First-principles data

HSE06 gives YLuIn2O6 [P-3m1] a computed smallest direct gap of 3.753 eV.
r²SCAN gives LuCuO2 [R-3m] (-1.6% [1-100] uniaxial strain) a computed smallest direct gap of 3.006 eV.
revPBE0 predicts that beta-cristobalite SiO2 [I-42d] has a computed smallest direct gap of 8.455 eV. In the lab, SiO2 (P42/mnm) shows an optical gap of 8.75 eV (single crystal, 290 K, optical absorption threshold).
HSE06+D3 predicts that HI3 [P21/m] (at a pressure of 6 GPa) has a computed smallest direct gap of 0.850 eV.
HSE06 gives Cd4ZnSTeSe3 [C2] (+2.4% [010] uniaxial strain) a computed smallest direct gap of 1.444 eV.
WC predicts that CaPdO3 [P63mc] has a computed smallest direct gap of 1.745 eV.
HSE06+D3(BJ) gives C3S2 [Cmce] a computed smallest direct gap of 2.605 eV.
GLLB-SC gives SrHfO3 [Cmcm] (uniaxial [100] strain of +2%, laterally clamped) a computed smallest direct gap of 7.601 eV. Experiment gives SrHfO3 (Pnma) a band gap of 6.1 eV (film, spectroscopic ellipsometry).
HSE06 gives tetragonal Zn2TiO4 a computed smallest direct gap of 4.215 eV. Experiment gives Zn2TiO4 (cubic inverse spinel, Fd-3m) an optical gap of 3.44 eV (direct Tauc plot, phase assigned within multiphase powder, diffuse reflectance Tauc plot).
HSE12 gives BiAsTe3 [P21/m] a computed smallest direct gap of 1.319 eV.
HSE06+D3(BJ) predicts that CaSnZn2O4 [Imm2] has a computed smallest direct gap of 2.038 eV.
HSE06+D3 predicts that CF2OS [P21/c] (under biaxial strain of -2.25% in the (010) plane, other dimensions fixed) has a computed smallest direct gap of 4.969 eV.
rVV10 gives C6H8Br4Hg2N2 [P-1] (lattice parameters set to C6H8Cl4Hg2N2 values) a computed smallest direct gap of 2.093 eV.
r2SCAN+D3(BJ) gives C10H2I2O2S2 [P21/c] (at a pressure of 4.5 GPa) a computed smallest direct gap of 0.532 eV.
mTASK gives β-MoSi2 [P6222] (-1% [11-20] uniaxial strain) a computed smallest direct gap of 0.831 eV.
HSE06+D3(BJ) predicts that C13H10N4S5 [C2] (at 0.5 GPa) has a computed smallest direct gap of 1.122 eV.